{"compound": "BaScO6I", "space_group": "P312", "method": "r2SCAN meta-GGA", "volume [Å³ per atom]": 15.8}
{"compound": "Zr2N2Te", "space_group": "Immm", "method": "r2SCAN meta-GGA", "volume [Å³ per atom]": 19.7}
{"compound": "BaCu2O2", "space_group": "I41/amd", "system": "+1% uniaxial strain along [100]", "method": "DFT (PBEsol)", "volume [Å³ per atom]": 16.1, "observed": "unstrained BaCu2O2 (I41/amd): volume 16.48 Å³/atom (diffraction)"}
{"compound": "barium titanium selenide", "space_group": "P3m1", "method": "PET-OMat-S (machine-learned potential)", "volume [Å³ per atom]": 27.8}
{"compound": "Hg2Zn4SeTe5", "space_group": "P3m1", "method": "vdW-DF-C09", "volume [Å³ per atom]": 29.9}
{"compound": "TiRuSi (titanium ruthenium silicide)", "space_group": "Pnma", "system": "under biaxial strain of -1.5% in the (001) plane", "method": "DFT (PBEsol)", "volume [Å³ per atom]": 14.0, "observed": "unstrained TiRuSi (Ima2): volume 14.16 Å³/atom (diffraction)"}
{"compound": "ordered GaOCl0.5Br0.5", "space_group": "Pmm2", "method": "rev-vdW-DF2", "volume [Å³ per atom]": 17.1}
{"compound": "ZrNbMo2Cr4C4", "space_group": "I4mm", "system": "at 2.5 gigapascals", "method": "r2SCAN meta-GGA", "volume [Å³ per atom]": 11.4}
{"compound": "Mg4RuZn3", "space_group": "P4/mmm", "method": "r2SCAN meta-GGA", "volume [Å³ per atom]": 16.7}
{"compound": "Ti3AlN", "space_group": "Pm-3m", "method": "PET-OMAD-S (machine-learned potential)", "volume [Å³ per atom]": 13.6}
{"compound": "HfZrSnTe6", "space_group": "P3m1", "method": "r²SCAN+rVV10", "volume [Å³ per atom]": 31.8}
{"compound": "CdHg2Te3", "space_group": "P-3m1", "method": "r2SCAN meta-GGA", "volume [Å³ per atom]": 28.3}
{"compound": "ordered Ta0.5Nb0.5Ir3", "space_group": "P-6m2", "method": "r2SCAN meta-GGA", "volume [Å³ per atom]": 14.9}
{"compound": "Zr-Ti-V-Ir compound ZrTiV3Ir", "space_group": "R3m", "method": "PET-OMat-S (machine-learned potential)", "volume [Å³ per atom]": 15.8}
{"compound": "TlPtBiO6 (thallium platinum bismuth oxide)", "space_group": "P312", "system": "under biaxial strain of -0.8% in the (10-10) plane", "method": "r2SCAN meta-GGA", "volume [Å³ per atom]": 13.1}
{"compound": "PtSnMoS6 (platinum tin molybdenum sulfide)", "space_group": "P3m1", "method": "r²SCAN+rVV10", "volume [Å³ per atom]": 20.0}
{"compound": "WZrS4", "space_group": "Cmm2", "method": "r²SCAN+D3(BJ)", "volume [Å³ per atom]": 20.3}
{"compound": "CsSnH (cesium tin hydride)", "space_group": "P2_1/m", "method": "DFT (PBEsol)", "volume [Å³ per atom]": 32.3}
{"compound": "Li2CeN2 (lithium cerium nitride)", "space_group": "P-3m1", "method": "PET-OMat-S (machine-learned potential)", "volume [Å³ per atom]": 12.2}
{"compound": "PbHgS2 (lead mercury sulfide)", "space_group": "P4/mmm", "method": "BEEF-vdW", "volume [Å³ per atom]": 26.5}
{"compound": "C4H6Cl10Ge4", "space_group": "P-1", "system": "under uniaxial strain of +0.5% in the [010] direction", "method": "r²SCAN+D3(BJ)", "volume [Å³ per atom]": 19.4}
{"compound": "Nb-Cu-Al compound Nb5CuAl4", "space_group": "P4/mmm", "method": "DFT (PBEsol)", "volume [Å³ per atom]": 16.0}
{"compound": "NaNbO3", "space_group": "Pm-3m", "system": "at 8 GPa", "method": "WC", "volume [Å³ per atom]": 11.9, "observed": "NaNbO3 (Pm-3m) at ambient pressure: volume 12.24 Å³/atom (diffraction)"}
{"compound": "Co-Ni-Pd compound CoNi2Pd2", "space_group": "I4/mmm", "method": "DFT (PBEsol)", "volume [Å³ per atom]": 12.1}